Computed values

Crystal & Space group & System & Method & V/N [Å³ per atom] & experiment \\
\hline
ZrTa4Mo & Amm2 & biaxial ε_∥ = -1.5%, (010) plane & EAM (force field) & 18.0 & - \\
rock-salt CdTe & Fm-3m & -0.75% biaxial strain in the (111) plane & vdW-DF3-opt2 & 27.5 & unstrained CdTe (F-43m): volume 34.01 Å³/atom (diffraction) \\
Cu4Al & P213 & biaxial ε_∥ = -2%, (110) plane & r2SCAN & 12.0 & - \\
SbRhF6 & R-3 & - & SevenNet-l3i5 (machine-learned potential) & 15.7 & - \\
Pb2Cd2SSe3 & R3m & - & HSE06 & 32.6 & - \\
CaAu2Sn7 & I4/mmm & under uniaxial strain of +2.25% in the [001] direction & HSE06 & 26.4 & - \\
NiAs-type scandium monotelluride & P63/mmc & under uniaxial strain of -2.4% in the [11-20] direction & r2SCAN & 25.5 & - \\
Cu2CdIn2Se5 & Cm & biaxial ε_∥ = +0.8%, (001) plane & SevenNet-l3i5 (machine-learned potential) & 26.4 & - \\
WReS2Te2 & Cm & under an applied pressure of 4 GPa & r2SCAN+D3(BJ)-ATM & 20.3 & - \\
CuMoF6 & R-3 & - & PBEsol & 13.1 & - \\
TaAlW2Mo2 & I4/mmm & - & r2SCAN+D3(BJ)-ATM & 15.8 & - \\
CoWAs2 & P63/mmc & - & LDA & 14.4 & - \\
Ta2IrAl5 & C2/m & - & PBEsol & 15.6 & - \\
Ti3Ni4Ge4 & Immm & under an applied pressure of 9 GPa & PET-OMat-S (machine-learned potential) & 13.3 & - \\
Ta3Ir4Ag & P4/mmm & - & MACE-MPA-0 (machine-learned potential) & 16.3 & - \\
lithium metagermanate & Cmc21 & - & rigid-ion Morse (force field) & 11.0 & volume 10.66 Å³/atom (diffraction) \\